- Mo3 S7 Se1 W1 (P3m1): HSE06@PBE calculated minimum direct band gap 1.835 eV
- La2YLuO6 (Pm), -3% uniaxial strain along [001]: PBE0@PBE calculated minimum direct band gap 6.730 eV
- Cd3 Hg3 Mg2 O8 (Pm): HSE06 calculated minimum direct band gap 0.915 eV
- Li2 Nb1 O6 Ta1 (R$\bar{3}$): PBE calculated minimum direct band gap 2.968 eV
- Al1 Cu2 O4 Sc1 (P2/m): HSE03 calculated minimum direct band gap 3.247 eV
- cubic Li3Bi (Fm-3m): LDA calculated minimum direct band gap 1.244 eV
- fluorite-type silicon dioxide: HSE06 calculated minimum direct band gap 3.589 eV [measured: SiO2 (P42/mnm): optical gap 8.75 eV (single crystal, 290 K, optical absorption threshold)]
- Ag1 Cl2 Rb1 (P$\bar{3}$m1): PBE calculated minimum direct band gap 2.640 eV
- Ge1 N4 Si2 (Pm): mBJ calculated minimum direct band gap 5.078 eV
- ordered Cd$_{0.25}$Zn$_{0.75}$O (P$\bar{4}$3m): GW (G₀W₀@PBEsol) calculated minimum direct band gap 1.109 eV [measured: Cd0.25Zn0.75O (alloy, P63mc): band gap 2.46 eV (film, near-band-edge luminescence)]
- Cl1 F1 Li2 (P4/mmm), +1.5% axial strain in the [100] direction: GW (G₀W₀@PBE) calculated minimum direct band gap 9.724 eV
- spinel cadmium gallium oxide (Fd$\bar{3}$m), uniaxial strain ∥ [110]: +2%, transverse dimensions constant: LDA calculated minimum direct band gap 1.357 eV [measured: unstrained CdGa2O4 (Fd-3m): band gap 3.5 eV (powder, diffuse reflectance)]
- monoclinic aluminium niobate (C2/m), +0.5% axial strain in the [100] direction: HSE06@PBE calculated minimum direct band gap 5.858 eV
- Ge2 Hf1 O8 Si1 (Pm), in the unit cell of HfSn$_{2}$SiO$_{8}$: PBE calculated minimum direct band gap 0.746 eV
- cubic lanthanum aluminum oxide (Pm$\bar{3}$m), +1.5% axial strain in the [111] direction: GW (G₀W₀@PBE) calculated minimum direct band gap 4.899 eV [measured: unstrained LaAlO3 (R-3c): band gap 5.6 eV (single crystal, optical measurement)]
- ordered Ge$_{0.2}$Si$_{0.8}$C (I$\bar{4}$), in the unit cell of SnSi$_{4}$C$_{5}$: PBE calculated minimum direct band gap 2.088 eV
- ordered Sn$_{0.5}$Ge$_{0.5}$S (Pmc2$_{1}$), in the unit cell of SnGeSe$_{2}$: HSE06 calculated minimum direct band gap 2.134 eV
- CsTlF3 (Fm-3m), -0.8% biaxial strain in the (110) plane: PBEsol calculated minimum direct band gap 2.106 eV
- ordered Ge$_{0.5}$Sn$_{0.5}$O (P2$_{1}$/m): HSE06@PBE calculated minimum direct band gap 2.882 eV
- anhydrite (calcium sulphate), -4.5% biaxial strain parallel to (010), zero out-of-plane strain: HSE06@PBE calculated minimum direct band gap 9.106 eV
- PbF$_{4}$ (lead(IV) fluoride) (I4/mmm), at 8 GPa: PBEsol+D3(BJ) calculated minimum direct band gap 2.135 eV
- In6 O12 W1 (R$\bar{3}$): HSEsol calculated minimum direct band gap 3.616 eV
- SrAgSH (P4/nmm), on the lattice of SrAgSF: PBEsol calculated minimum direct band gap 1.259 eV
- Cd1 Pb1 S1 Se1 (R3m), biaxially strained by +3% in the (0001) plane: r2SCAN+rVV10 calculated minimum direct band gap 1.417 eV
- rhombohedral barium titanium oxide, +4.5% biaxial strain parallel to (0001), zero out-of-plane strain: PBEsol calculated minimum direct band gap 3.159 eV [measured: unstrained BaTiO3 (P4mm): smallest direct gap 3.05 eV (298 K, optical absorption)]
- SnSiO4 (Pnc2): GW (G₀W₀@PBE) calculated minimum direct band gap 4.574 eV
- Al2 O5 Zn2 (P6$_{3}$/mmc), at 8 GPa: PBE calculated minimum direct band gap 2.375 eV
- Mo1 S1 Se1 (P$\bar{6}$m2): LDA calculated minimum direct band gap 0.893 eV
- Cu2 K1 O4 Rb1 (Amm2): PBE calculated minimum direct band gap 1.306 eV
- wurtzite Si$_{0.5}$Ge$_{0.5}$ (P6$_{3}$mc), at 2 GPa: HSE06@PBE calculated minimum direct band gap 1.149 eV
- HfZrO4 (P-4m2): HSE06@PBE calculated minimum direct band gap 6.337 eV
- Al1 In1 Mg1 O4 (R3m), uniaxial strain ∥ [1$\bar{1}$00]: +2%, transverse dimensions constant: HSE06 calculated minimum direct band gap 4.352 eV